Computed values

| Compound | Symmetry | System | measured | Theory | Remark | Result |
|---|---|---|---|---|---|---|
| Sc2InN3 | P-3m1, No. 164 | under uniaxial strain of +0.5% in the [0001] direction | - | GW (G₀W₀@r²SCAN) | - | calculated VBM–CBM gap 2.05 eV |
| Ba2PbGe | C2, No. 5 | - | - | r2SCAN | - | unit-cell parameter a 5.254 Å; cell parameter along the b axis 12.37 Å; length of lattice vector c 4.628 Å; density 6.121 g cm⁻³; avg. NN distance r_NN 3.248 Å; average distance between Pb and its 2 nearest neighbours 2.915 Å |
| scheelite-type LuVO4 | I4_1/a, No. 88 | +3% shear deformation between [100] and [001] | unstrained LuVO4 (I41/amd): band gap 3.87 eV (luminescence excitation spectra) | r2SCAN | - | calculated VBM–CBM gap 2.94 eV |
| La4N2S3 | C2/c, No. 15 | - | - | r2SCAN | without LO-TO splitting | maximum zone-center phonon frequency (no LO-TO splitting) 539 cm^-1 |
| TiCuAl2 | P4/mmm, No. 123 | - | - | OFR2 | - | N(E) within ~0.2 eV of E_F 0.463 states/eV per atom; mean carrier speed at the Fermi energy 4.606 10⁵ m/s |
| HfAuCu | P4/nmm, No. 129 | - | - | r2SCAN | - | E_form -0.33 eV atom⁻¹ |
| Ga | R-3m, No. 166 | at a pressure of 3 GPa | Ga (Cmcm) at ambient pressure: volume 18.63 Å³/atom (220 K, diffraction) | HSE06 | - | volume per atom 21.0 Å³ per atom |
| TiN | P-62m | - | TiN (Fm-3m): volume 9.49 Å³/atom (diffraction) | PET-OMat-S (machine-learned potential) | - | volume per atom 10.6 Å³ per atom |
| BaCu2O2 | I4_1/amd, No. 141 | +3% shear deformation between [100] and [001] | - | rigid-ion Morse (force field) | without LO-TO splitting | maximum zone-center phonon frequency (no LO-TO splitting) 672 cm^-1 |
| TiMo7 | Im-3m, No. 229 | - | - | r2SCAN | - | volume per atom 15.6 Å³ per atom |
| TiSiC2 | P-4m2, No. 115 | under uniaxial strain of -1% in the [110] direction | - | r2SCAN | - | volume per atom 11.7 Å³ per atom |
| Ba2Cl5 | Ibam, No. 72 | - | - | PBEsol | - | θ_D^el 231.6 K |
| CuAg3 | Pm-3m, No. 221 | - | - | EAM (force field) | - | speed of sound (longitudinal, polycrystalline) 4.114 km s⁻¹; aggregate shear-wave velocity V_S 1.953 km s⁻¹; θ_D^el 259.5 K |
| SnSi7 | P3m1, No. 156 | (0001) biaxial strain, ε = +1.2% | - | HSE06 | - | calculated VBM–CBM gap 0.32 eV |
| MgCdO2 | R-3m, No. 166 | (0001) biaxial strain, ε = +2.4% | - | mTASK | - | calculated minimum direct band gap 3.369 eV |
| Co3Cu | P4/mmm, No. 123 | - | - | EAM (force field) | - | G_VRH 61.15 GPa; polycrystalline Young's modulus (Hill) 162.5 GPa; single-crystal elastic constant C11 269.8 GPa; single-crystal elastic constant C12 70.70 GPa; single-crystal elastic constant C13 136.3 GPa; single-crystal elastic constant C33 198.1 GPa |
| InGa4As5 | I-4m2 | - | - | PET-OMat-S+D3(BJ) (machine-learned potential) | - | K_0 64 GPa |
| Mg2AsH | R-3m, No. 166 | - | - | r2SCAN | - | average electron effective mass 0.39 m₀ |
| La2PdZnAs2O2 | P-4m2, No. 115 | (110) biaxial strain, ε = +0.8% | - | r2SCAN | without LO-TO splitting | maximum zone-center phonon frequency (no LO-TO splitting) 426 cm^-1 |
| NaLiZnSiSe4 | Pc | - | - | PBEsol | - | G_VRH 11.38 GPa; polycrystalline Young's modulus (Hill) 30.72 GPa; Voigt-Reuss-Hill Poisson ratio ν_VRH 0.350; speed of sound (longitudinal, polycrystalline) 3.639 km s⁻¹; aggregate shear-wave velocity V_S 1.749 km s⁻¹ |
| SrMg4Sc | F-43m, No. 216 | - | - | AM05 | - | E_form 0.01 eV atom⁻¹ |
| TaMoC2 | P-6, No. 174 | - | - | WC | - | N(E) within ~0.4 eV of E_F 0.417 states/eV per atom |
| Cd3TeS2 | C2, No. 5 | - | - | r2SCAN | - | E_form -0.61 eV atom⁻¹ |
| RbN3 | I4/mcm, No. 140 | in the KN3 lattice | - | r2SCAN | - | calculated minimum direct band gap 4.671 eV |
| Sc2Si | P6_3/mmc, No. 194 | - | - | HSE06 | - | N(E) within ~0.2 eV of E_F 0.904 states/eV per atom |
| B5N3As2 | Imm2, No. 44 | - | - | rSCAN | doubtful | index of refraction n for 589 nm light 2.771 |
| ScSnTe | P4/nmm, No. 129 | (001) biaxial strain, ε = -0.5% | - | HSE06 | - | volume per atom 24.9 Å³ per atom |
| NaMgZnBO3Br2 | R3 | - | - | PBE0 | - | K_0 34 GPa |
| Cs2Na2HgSb2 | R-3m, No. 166 | - | - | BLYP+D3(BJ) | doubtful | mean electronic dielectric constant ε_∞ 6.075; orientationally averaged refractive index in the long-wavelength limit 2.465 |
| Li5CuO4 | C2/m, No. 12 | (100) biaxial strain, ε = -0.5% | - | LDA+U | - | calculated minimum direct band gap 1.537 eV |
| Na2ZnSnSeTe3 | Cm | - | - | HSE06 | - | calculated VBM–CBM gap 0.95 eV |
| Au2In2SnSb | R3m, No. 160 | - | - | HSE03 | - | volume per atom 25.0 Å³ per atom |